Calculated properties

optB86b-vdW gives rutile GeO2 (P42/mnm) (+1.5% biaxial strain in the (001) plane, other dimensions held) a total energy per atom referenced to zero strain of 5.216 meV per atom and a half-trace of the in-plane stress tensor (compression negative) of 6.091 GPa.

DFT-PBEsol predicts that ilmenite-type MgTiO3 (remark: without LO-TO splitting) has a highest phonon wavenumber at q = 0 (without LO–TO splitting) of 702 cm-1. As measured, it has a highest zone-centre phonon of 714 cm⁻¹ (powder, 293 K, Raman spectroscopy).